First-principles data

When a slab cut parallel to the (0001) plane of MgAl2 (thickness ≈ 7 Å, indexed as {111} in the underlying cubic cell) is calculated with PBEsol, the unit cell dimension a is 2.960 Å, the avg. NN distance rNN is 2.960 Å and the thickness between the outermost atoms is 4.938 Å. When bismuth incorporated on the tin sublattice (Bi_{Sn}) in Ag2PbSnSe4 (I-4, tetragonal) (substituted fraction x = 1/4) is calculated with PBEsol, the unit cell dimension a is 6.084 Å, the length of lattice vector c is 12.79 Å, the average distance from the impurity site to the 4 nearest atoms is 2.813 Å and the change in average atomic volume is 0.182 %. When Sn substituting for Al in Heusler VMn2Al (Fm-3m) (1 in 8) is calculated with PBEsol (remark: doubtful), the unit cell dimension a is 5.769 Å, the average distance from the impurity site to the 8 nearest atoms is 2.563 Å and the change in average atomic volume is 1.378 %. We ran PBE on lead incorporated on the lithium sublattice (Pb_{Li}) (4-fold site) in Li2ZnCdP2 (P-4m2, tetragonal) (Pb doping level: 12.5%) and found that its unit cell dimension a is 4.323 Å, its length of lattice vector c is 6.138 Å, its average distance from the impurity site to the 4 nearest atoms is 2.722 Å and its change in average atomic volume is 9.320 %. When TaPtS3Se (Pm, monoclinic) is calculated with PBE+D3(BJ), the unit cell dimension a is 5.717 Å, the unit-cell parameter b is 3.449 Å, the length of lattice vector c is 5.913 Å, the density is 7.858 g/cc, the avg. NN distance rNN is 2.429 Å and the lattice angle β of the conventional cell is 92.54 degrees. We ran r2SCAN on C15 Laves phase BaPd2 (Fd-3m) and found that its unit cell dimension a is 8.017 Å. In experiments on it, a = 7.937 Å (MgCu2 type). When bromine incorporated on the tellurium sublattice (Br_{Te}) (site 2 of 2) in Cd6SSe3Te2 (P3m1, trigonal) (substituted fraction x = 1/6) is calculated with r2SCAN, the unit cell dimension a is 4.417 Å, the length of lattice vector c is 21.73 Å, the average distance from the impurity site to the 4 nearest atoms is 2.938 Å and the change in average atomic volume is 0.790 %. When NaC (Immm) is calculated with r2SCAN, the unit cell dimension a is 4.123 Å, the unit-cell parameter b is 5.400 Å, the length of lattice vector c is 6.320 Å, the density is 1.652 g/cc, the avg. NN distance rNN is 1.922 Å and the average nearest-neighbor distance around Na (CN = 7) is 2.720 Å. Experiment gives it a = 4.189 Å (powder, diffraction, on the paper's own axes). Experiment gives NaC (I41/acd) a density of 1.6 g/cm³ (X-ray). When antimony incorporated on the zinc sublattice (Sb_{Zn}) (site 1 of 3) in Zn5Se4Te (I-4m2, tetragonal) (Sb doping level: 20%) is calculated with PBEsol, the unit cell dimension a is 3.989 Å, the length of lattice vector c is 31.89 Å, the average distance from the impurity site to the 4 nearest atoms is 2.969 Å and the change in average atomic volume is 8.116 %. We ran PBEsol on silicon incorporated on the gallium sublattice (Si_{Ga}) in indium gallium zinc oxide (R3m, rhombohedral) (substituted fraction x = 1/4) and found that its unit cell dimension a is 3.314 Å, its length of lattice vector c is 25.62 Å, its average distance from the impurity site to the 5 nearest atoms is 1.764 Å and its change in average atomic volume is -0.365 %. We ran PBEsol on wurtzite cadmium monoxide and found that its unit cell dimension a is 3.638 Å, its length of lattice vector c is 5.687 Å, its density is 6.544 g/cc, its avg. NN distance rNN is 2.192 Å and its minimum interatomic distance is 2.192 Å. As measured, CdO (cubic, Fm-3m) has a density of 8150 kg/m³, or 8.15 g/cm³ (298 K). We ran PBEsol on Ge2Si5 (R-3m, rhombohedral) and found that its unit cell dimension a is 3.887 Å and its length of lattice vector c is 66.55 Å. When N substituting for C (site 4 of 6) in WSi2C3 (P3m1) (1 in 24) is calculated with PBE, the unit cell dimension a is 3.095 Å, the length of lattice vector c is 16.36 Å, the average distance from the impurity site to the 4 nearest atoms is 1.928 Å and the change in average atomic volume is -0.480 %. We ran LDA on chlorine incorporated on the oxygen sublattice (Cl_{O}) (next to 1 Al) in In2GaAlO6 (P-6m2, hexagonal) (substituted fraction x = 1/24) and found that its unit cell dimension a is 3.274 Å, its length of lattice vector c is 12.22 Å, its average distance from the impurity site to its closest neighbour is 2.205 Å and its change in average atomic volume is 4.044 %. We ran PBEsol on CsRbH2 (R-3m, rhombohedral) and found that its unit cell dimension a is 4.284 Å, its length of lattice vector c is 21.16 Å, its density is 3.264 g/cc, its avg. NN distance rNN is 3.010 Å and its minimum interatomic distance is 2.981 Å. We ran PBE on 2H-copper(I) gallium oxide (P6_3/mmc, hexagonal) and found that its unit cell dimension a is 3.014 Å, its length of lattice vector c is 11.55 Å, its density is 6.039 g/cc, its avg. NN distance rNN is 1.906 Å and its minimum interatomic distance is 1.869 Å. Measurements on CuGaO2 (R-3m) find a density of 6.034 g/cm³ (X-ray). When α-germanium is calculated with r2SCAN, the unit cell dimension a is 5.681 Å, the density is 5.262 g/cc, the avg. NN distance rNN is 2.460 Å and the average nearest-neighbor distance around Ge (CN = 4) is 2.460 Å. In experiments on Ge (Fd-3m), a = 5.658 Å (diamond, table headed low temperature) and the density is 5.33 g/cm³ (cubic, 298 K). We ran r2SCAN+D3(BJ) on bismuth tellurium iodide (P6_3mc, hexagonal) and found that its unit cell dimension a is 4.361 Å and its length of lattice vector c is 14.07 Å. When ZrPtSe3Te (P3m1, trigonal) is calculated with r2SCAN+D3(BJ), the unit cell dimension a is 3.819 Å and the length of lattice vector c is 11.77 Å. We ran PBEsol on PdAu (R-3m, rhombohedral) (biaxially strained by -0.5% in the (0001) plane ({111} in cubic notation)) and found that its unit cell dimension a is 2.818 Å and its length of lattice vector c is 13.72 Å. We ran rev-vdW-DF2 on GeSiC2 (Amm2, orthorhombic) and found that its unit cell dimension a is 6.760 Å, its unit-cell parameter b is 6.332 Å and its length of lattice vector c is 10.97 Å. When tantalum incorporated on the tungsten sublattice (Ta_{W}) in Pb2WO5 (C2/m, monoclinic) (substituted fraction x = 1/4) is calculated with r2SCAN, the unit cell dimension a is 13.94 Å, the unit-cell parameter b is 5.790 Å, the length of lattice vector c is 7.317 Å, the average distance from the impurity site to the 4 nearest atoms is 1.855 Å and the change in average atomic volume is -2.930 %. When Mo2CoS4 (C2/m, monoclinic) is calculated with PBE, the unit cell dimension a is 12.39 Å, the unit-cell parameter b is 3.201 Å, the length of lattice vector c is 5.920 Å, the density is 5.904 g/cc, the avg. NN distance rNN is 2.332 Å and the lattice angle β of the conventional cell is 114.8 degrees. When Mo2CoS4 (C2/m) is measured, a = 13.091, b = 3.277, c = 5.897 Å (diffraction, on the paper's own axes). We ran PBE on KTl2Bi (Fm-3m, cubic) and found that its unit cell dimension a is 8.176 Å, its density is 7.984 g/cc, its avg. NN distance rNN is 3.540 Å and its minimum interatomic distance is 3.540 Å. When Ga2AlAs3 (P6_3mc, hexagonal) is calculated with r2SCAN, the unit cell dimension a is 3.997 Å and the length of lattice vector c is 19.77 Å. When Hg2SiO4 (Fddd, orthorhombic) is calculated with PBE+D3(BJ), the unit cell dimension a is 6.531 Å, the unit-cell parameter b is 10.85 Å and the length of lattice vector c is 11.39 Å. When InAlPAs (P3m1, trigonal) is calculated with PBE, the unit cell dimension a is 4.108 Å and the length of lattice vector c is 6.804 Å. When tin incorporated on the indium sublattice (Sn_{In}) in InSbNi2O6 (R3, rhombohedral) (substituted fraction x = 1/4) is calculated with PBEsol, the unit cell dimension a is 5.215 Å, the length of lattice vector c is 14.00 Å, the average distance from the impurity site to the 6 nearest atoms is 2.133 Å and the change in average atomic volume is 0.570 %. We ran PBE on Pb substituting for Al in AgAlTe2 (R3m) (1 in 7) and found that its unit cell dimension a is 4.553 Å, its length of lattice vector c is 21.91 Å, its average distance from the impurity site to the 4 nearest atoms is 3.156 Å and its change in average atomic volume is 2.146 %. When Bi substituting for Sn (6-fold site) in Sn3GeSi2N8 (Imm2) (1 in 6) is calculated with PBEsol, the unit cell dimension a is 5.989 Å, the unit-cell parameter b is 6.174 Å, the length of lattice vector c is 8.549 Å, the average distance from the impurity site to the 6 nearest atoms is 2.223 Å and the change in average atomic volume is 2.643 %. When germanium incorporated on the silicon sublattice (Ge_{Si}) in pentatitanium trisilicide (P6_3/mcm, hexagonal) (Ge doping level: 16.7%) is calculated with r2SCAN, the unit cell dimension a is 7.464 Å, the length of lattice vector c is 5.133 Å, the average distance from the impurity site to the 11 nearest atoms is 2.738 Å and the change in average atomic volume is 0.734 %. When W3MoO12 (Pmm2, orthorhombic) is calculated with PBE, the unit cell dimension a is 5.348 Å, the unit-cell parameter b is 10.70 Å and the length of lattice vector c is 4.020 Å.